[DFT (LDA)] SbNbO4 [#65], external pressure of 4 GPa: volume = 12.7 Å³ per atom [experiment: SbNbO4 (Pna21) at ambient pressure: volume 13.47 Å³/atom (diffraction)]
[LAK] NaO (disodium peroxide) [#189]: volume = 11.8 Å³ per atom [experiment: volume 12.40 Å³/atom (diffraction)]
[MACE-MPA-0 (machine-learned potential)] GeSnO3 [#38]: volume = 13.9 Å³ per atom
[DFT-PBE] Sr2HfMnO6 [#123], uniaxial [001] strain of -3% (remark: not the ground state): volume = 12.6 Å³ per atom
[DFT (LDA)] Pd3Cd3Sb2 [#6], (010) plane strained biaxially by +3%: volume = 19.1 Å³ per atom
[DFT-PBEsol] GaAlP2 [#115]: volume = 20.3 Å³ per atom
[r2SCAN+rVV10] H2NiO2 [#164], (0001) plane strained biaxially by -0.75%: volume = 7.4 Å³ per atom [experiment: unstrained H2NiO2 (P-3m1): volume 7.80 Å³/atom (293 K, diffraction)]
[PET-MAD-S 1.6 (machine-learned potential)] Cu2InGaSe4 [#82], (001) plane strained biaxially by +1%: volume = 23.4 Å³ per atom
[PET-OMat-S (machine-learned potential)] SiGe5N8 [#6]: volume = 12.3 Å³ per atom
[MACE-MPA-0 (machine-learned potential)] Cd2PdIn [#216]: volume = 19.9 Å³ per atom
[PET-MAD-S 1.6 (machine-learned potential)] InN (indium mononitride): volume = 15.5 Å³ per atom [experiment: volume 15.39 Å³/atom (diffraction)]
[DFT-PBE] Sc2GaAl3N6 [Cm], -2% biaxial strain in the (100) plane: volume = 9.5 Å³ per atom
[DFT-PBE] Ag5NiSn2 [#6], (100) plane strained biaxially by +1%: volume = 18.8 Å³ per atom
[DFT-PBEsol] CsGeI2Br [#47], uniaxial [100] strain of -1%: volume = 37.2 Å³ per atom
[DFT-PBE] Pt5InP [#123], (110) plane strained biaxially by +0.5%: volume = 16.2 Å³ per atom
[DFT-PBEsol] In6Se7 [#11], uniaxial [100] strain of +1%: volume = 25.4 Å³ per atom [experiment: unstrained In6Se7 (P21): volume 25.55 Å³/atom (diffraction)]